Computed values

According to r²SCAN, hexagonal Pt3In2 [P6_3/mmc, no. 194] (-3% [1-100] uniaxial strain) has a lattice constant a of 5.511 Å, a lattice constant c of 13.95 Å, a density of 14.44 g/cm³, a mean distance to the nearest neighbour of 2.740 Å, a shortest distance from In to its first shell of neighbours of 2.733 Å and a longest distance from In to its first shell of neighbours of 2.912 Å. As measured, unstrained Pt3In2 (hexagonal Pt3Tl2 type, P63/mmc) has a = 5.576, c = 13.692 Å (300 K, x-ray powder diffraction).
According to r²SCAN, Ni3Au2CuSn2 [Pm] (+2.4% uniaxial strain along [100]) has a lattice constant a of 5.540 Å, a lattice constant b of 4.386 Å, a lattice constant c of 5.616 Å, a density of 12.03 g/cm³, a mean distance to the nearest neighbour of 2.629 Å and a shortest distance from Cu to its first shell of neighbours of 2.615 Å.
According to GGA-PBEsol, tetragonal Rh5Co [P4/mmm, no. 123] has a lattice constant a of 2.660 Å, a lattice constant c of 11.06 Å, a density of 12.17 g/cm³, a mean distance to the nearest neighbour of 2.608 Å, a shortest distance from Co to its first shell of neighbours of 2.556 Å and a longest distance from Co to its first shell of neighbours of 2.660 Å.
At the r²SCAN level, trigonal SnTi3C2Se2 [P3m1, no. 156] (under 4 GPa) shows a lattice constant a of 3.284 Å, a lattice constant c of 12.79 Å, a density of 6.177 g/cm³, a mean distance to the nearest neighbour of 2.302 Å, a shortest distance from Sn to its first shell of neighbours of 2.460 Å and a longest distance from Sn to its first shell of neighbours of 2.460 Å.
According to GGA-PBEsol, U2Rh2Sn [P4/mbm] (+3% biaxial strain in the (001) plane) has a lattice constant a of 7.757 Å, a lattice constant c of 3.348 Å, a density of 13.20 g/cm³, a mean distance to the nearest neighbour of 2.803 Å, a shortest distance from U to its first shell of neighbours of 2.747 Å and a longest distance from U to its first shell of neighbours of 2.888 Å. Measurements on unstrained U2Rh2Sn (P4/mbm) find a = 7.529 Å.
At the r²SCAN level, hexagonal ScHfN [P-6m2, no. 187] (under 10 GPa) shows a lattice constant a of 3.104 Å, a lattice constant c of 10.41 Å, a density of 9.083 g/cm³, a mean distance to the nearest neighbour of 2.334 Å, a shortest distance from N to its first shell of neighbours of 2.164 Å and a longest distance from N to its first shell of neighbours of 2.246 Å.
According to r²SCAN, Mg3Hg3Se4Te2 [P3m1] has a lattice constant a of 4.406 Å, a lattice constant c of 21.45 Å, a density of 5.736 g/cm³, a mean distance to the nearest neighbour of 2.649 Å, a shortest distance from Mg to its first shell of neighbours of 2.570 Å and a longest distance from Mg to its first shell of neighbours of 2.803 Å.
At the rVV10 level, monoclinic C8H8BrNO2 [P2_1, no. 4] shows a lattice constant a of 3.839 Å, a lattice constant b of 9.098 Å, a lattice constant c of 11.83 Å, a density of 1.865 g/cm³, a mean distance to the nearest neighbour of 1.195 Å and a β of the conventional cell of 97.56 °. Experimentally, it has a = 3.985, b = 9.108, c = 12.141 Å (single crystal, 296 K, single-crystal X-ray diffraction, on the paper's own axes).